Calculated properties

We ran GGA-PBEsol on Cu2ZnGeSe4 in I-4, tetragonal (ε_[110] = -1%, uniaxial) and found that its V/N is 21.4 Å3/atom. In experiments on unstrained Cu2ZnGeSe4 (I-42m), the volume is 21.73 Å³/atom (diffraction).
We ran GGA-PBE on Hg2Zn2S3Se in P3m1 and found that its V/N is 24.2 Å3/atom.
We ran PBE+D3 on β-Si3N4 in P63/m (+0.75% biaxial strain in the (0001) plane) and found that its V/N is 10.7 Å3/atom. Experiment gives unstrained Si3N4 (P63/m) a volume of 10.39 Å³/atom (150 K, diffraction).
We ran GGA-PBE on Ta2Nb4C3 in P-3m1, trigonal (ε_[1-100] = +0.75%, uniaxial) and found that its V/N is 14.1 Å3/atom.
When InAlO3 in Cm, monoclinic is calculated with MACE-MPA-0 (machine-learned potential), the V/N is 11.8 Å3/atom.
We ran GGA-PBE on HfZrO4 in C2/m, monoclinic and found that its V/N is 14.4 Å3/atom.
When CsAlSeTe in Fmmm, orthorhombic is calculated with PET-MAD-S 1.6 (machine-learned potential), the V/N is 34.6 Å3/atom.
We ran PET-MAD-S 1.6 (machine-learned potential) on Sc5Al3N8 in P3m1, trigonal and found that its V/N is 12.8 Å3/atom.
We ran r²SCAN on PdNi in P-6m2, hexagonal and found that its V/N is 13.1 Å3/atom.
When 3C-SiC in F-43m is calculated with PET-MAD-S 1.6 (machine-learned potential), the V/N is 10.3 Å3/atom. Experimentally, SiC (F-43m) has a volume of 10.35 Å³/atom (diffraction).
When Sr2CaMoO6 in Fm-3m, cubic is calculated with CHGNet 0.3.0 (machine-learned potential), the V/N is 14.6 Å3/atom. As measured, Sr2CaMoO6 (P21/c) has a volume of 13.79 Å³/atom (diffraction).
We ran LAK on Fe7Pd in Im-3m, cubic (remark: doubtful) and found that its V/N is 13.1 Å3/atom.
We ran GGA-PBEsol on Pt2Pd2GeNi in Pmmm and found that its V/N is 15.6 Å3/atom.
We ran MACE-MPA-0 (machine-learned potential) on HfSi3O8 in R3m, rhombohedral and found that its V/N is 20.0 Å3/atom.
We ran PET-OMat-S (machine-learned potential) on PbSn2SSe2 in P-3m1, trigonal (-2.4% isotropic strain within the (11-20) plane) and found that its V/N is 26.8 Å3/atom.
We ran GGA-PBE on B6P in R-3m, rhombohedral (ε_[0001] = +1%, uniaxial) and found that its V/N is 8.8 Å3/atom.
When Cs2PbSnBr6 in P4/m, tetragonal is calculated with RPBE, the V/N is 42.5 Å3/atom.
We ran CHGNet 0.3.0 (machine-learned potential) on B2 AlRu and found that its V/N is 13.5 Å3/atom. Measurements on it find a volume of 13.39 Å³/atom (diffraction).
When WMoIrAg in Pmm2 (-0.8% uniaxial strain along [100]) is calculated with PET-OMat-S (machine-learned potential), the V/N is 15.6 Å3/atom.
We ran PET-OMat-S (machine-learned potential) on NbTi2MoN4 in P4/mmm, tetragonal (at 6 GPa) and found that its V/N is 9.9 Å3/atom.
We ran GGA-PBE on Ho2NiB10 in Pbam, orthorhombic and found that its V/N is 9.7 Å3/atom.
We ran SevenNet-0+D3(BJ) (machine-learned potential) on In6AlPAs6 in Cm (+1% biaxial strain in the (010) plane) and found that its V/N is 27.3 Å3/atom.
We ran GGA-PBE on TiRu2IrO8 in P2/m, monoclinic (ε_[100] = +0.8%, uniaxial) and found that its V/N is 10.8 Å3/atom.
When hcp Co in P63/mmc, hexagonal is calculated with GGA-PBEsol, the V/N is 10.4 Å3/atom. In experiments on Co (P63/mmc), the volume is 11.07 Å³/atom (diffraction).
When hexagonal NiSe (at 2.5 GPa) is calculated with r²SCAN, the V/N is 14.9 Å3/atom. Experimentally, NiSe (P63/mmc) at ambient pressure has a volume of 15.55 Å³/atom (diffraction).
We ran rev-vdW-DF2 on SnSiO4 in Cmmm, orthorhombic (+0.75% isotropic strain within the (001) plane) and found that its V/N is 10.4 Å3/atom.
We ran PET-OMAD-S (machine-learned potential) on GeSi3 in R3m, rhombohedral and found that its V/N is 20.6 Å3/atom.
We ran SCAN on YAg3B in Pm-3m, cubic and found that its V/N is 17.5 Å3/atom.
We ran PET-OMat-S (machine-learned potential) on In4N3Sb in P3m1, trigonal and found that its V/N is 19.9 Å3/atom.
When HfPdSi2 in Pmma is calculated with SevenNet-l3i5 (machine-learned potential), the V/N is 16.6 Å3/atom.
When Ga2AlSbAs2 in Imm2 is calculated with MACE-MPA-0+D3(BJ) (machine-learned potential), the V/N is 24.7 Å3/atom.
When WVO4 in Cmmm, orthorhombic is calculated with GGA-PBEsol, the V/N is 10.4 Å3/atom.